Computed values

rutile-type WO₂ by WC => E_f -2.03 eV/atom; vs lab value: WO2 (P21/c): formation enthalpy = -589.5 kJ/mol (298.15 K)
TaVC [No. 156] by PBEsol => density of states within about 0.2 eV of the Fermi energy 0.397 states/eV per atom, mean Fermi speed 2.570 10⁵ m/s, Hill shear modulus 126.6 GPa, Hill Young's modulus E_H 324.6 GPa, elastic tensor component C11 469.8 GPa, elastic tensor component C12 148.4 GPa
(110) WCrSi₄ surface [No. 12], 11.6 Å film by PBEsol (remark: doubtful) => work function Φ 5.03 eV
ordered Hf₀.₂₅Zr₀.₅Ti₀.₂₅O₂ [No. 121] by PBEsol => mass density 6.858 g/cm3, mean NN distance 1.979 angstrom, lattice constant a 5.014 angstrom, unit cell dimension c 10.34 angstrom, average distance d_avg from Zr to the 4 nearest atoms 2.050 angstrom, average distance d_avg from Hf to the 4 nearest atoms 2.173 angstrom
In6Se5S [Cm], sheet, 2 layers by r2SCAN+D3(BJ) => effective mass of electrons 0.18 m_0
In₂GaAs₃, (11-20)-oriented film, about 11 Å thick ({110} on the underlying cubic axes) by r2SCAN+D4 => conduction band minimum below the vacuum level 4.17 eV
TiSi2 [Immm] by PBE => average volume per atom 14.2 Å3/atom; vs lab value: TiSi2 (Fddd): volume = 14.14 Å³/atom (diffraction)
(010) LiCoF₄ surface [No. 14], 7.2 Å film by PBE (remark: not the ground state) => ionization potential 7.59 eV
LiGaS2 [R3m], (11-20) surface, 9.0 Å film by PBE => conduction band minimum below the vacuum level 4.03 eV
VWN₂ [No. 44], Nb atom occupying a vanadium lattice site, 1 in 8 by BLYP => density of states within about 0.4 eV of the Fermi energy 0.501 states/eV per atom
(10-10) Al₅InN₆ surface [No. 157], 14.4 Å film by HSE06@PBE => ionization potential 6.91 eV
alpha-Sn [Fd-3m], (110) surface, 4.6 Å film, hydrogen-capped by PET-OMAD-S (machine-learned potential) => surface energy referenced to the bulk and molecular H₂ 0.481 J m-2
(100) CaPd₂Ge₂ surface [No. 139], 6.5 Å film by r2SCAN => work function Φ 3.97 eV
Hf₂CSn MAX phase, Ga atom occupying a Sn lattice site, 1 in 8 by r2SCAN => lattice constant a 3.323 angstrom, unit cell dimension c 14.32 angstrom, mean dopant–neighbour distance over the 12 closest atoms 3.169 angstrom, volumetric strain based on volume per atom -0.821 %
ScAlO₃ [No. 12] by MACE-MPA-0+D3(BJ) (machine-learned potential) => average volume per atom 10.4 Å3/atom; vs lab value: ScAlO3 (Pnma): volume = 9.30 Å³/atom (283 K, diffraction)
(11-20) Al₂NP surface [No. 156], 5.2 Å film by PBE => mean NN distance 1.973 angstrom, vertical distance between the film's topmost and bottommost nuclei 4.351 angstrom, shortest nearest-neighbor distance 1.814 angstrom